How well do first-principles methods describe Cu3Cr4(PO4)6 (P-1)?

Volume
- calculated, r2SCAN+U: 10.71 Å³/atom
- measured: 10.67 Å³/atom (diffraction)